Compound; Space group; Method; Volume [Å^3/atom]; experimental value
Ag1 Cl3 Cs2; #71; r2SCAN+rVV10; 34.7; Ag1 Cl3 Cs2 (Pnma): volume 34.51 Å³/atom (diffraction)
H1 Na5 Sb2; #38; GGA-PBEsol; 28.4; -